1. Cd2SnZnO4 (Imm2): HSEsol theoretical bandgap energy 0.77 eV
2. VSSe (#8), on the lattice of MoSSe: r²SCAN+D3(BJ) magnetization M 0.33 Bohr magnetons per atom
3. GeHF3 (#173), at 8 GPa: CHGNet 0.3.0+D3(BJ) (machine-learned potential) (remark: doubtful: it relaxed to a cell whose proportions differ from the given one's by over 8%) average volume per atom 10.1 Å³ per atom
4. yttrium lutetium oxide YLuO3 (#62): PBEsol theoretical Eg^dir 4.248 eV
5. Au3TeSe3Br (#160): HSE06 theoretical Eg^dir 1.623 eV
6. ordered Na0.8Li0.2I (#166), -2% biaxial strain in the (11-20) plane: HSE06 a 4.463 angstrom, unit-cell parameter c 54.54 angstrom, ρ_calc 3.811 g/cm3, mean NN distance 3.112 angstrom, distance from sodium to the closest atom in its first coordination shell 3.168 angstrom, d_max from Na to its first coordination shell 3.223 angstrom
7. Tl2MnFCl3 (#71): CHGNet 0.3.0 (machine-learned potential) (remark: not the ground state) B0 19 GPa
8. intermetallic Ti4PdCu (#123): RPA@r²SCAN enthalpy of formation -0.28 eV/atom
9. Ga5N2P2As (Imm2): WC (remark: doubtful) directionally averaged hole effective mass (harmonic mean) 0.180 mₑ
10. MgSc4Co5 (P4/mmm), on the lattice of MgV4Co5: PBEsol (remark: doubtful) density of electronic states g(E) within roughly 0.2 eV on either side of the Fermi level 0.351 states/eV per atom
11. nickel titanate (#146): PBEsol (remark: doubtful: the cell isn't fully relaxed) magnetization M 0.40 Bohr magnetons per atom; vs lab value: NiTiO3 (R-3): saturation moment per atom = 0.446 μB (in a saturating field, 1.5 K, pulsed-field magnetisation)
12. SrZnC2O6 (#148): LDA directionally averaged hole effective mass (harmonic mean) 2.590 mₑ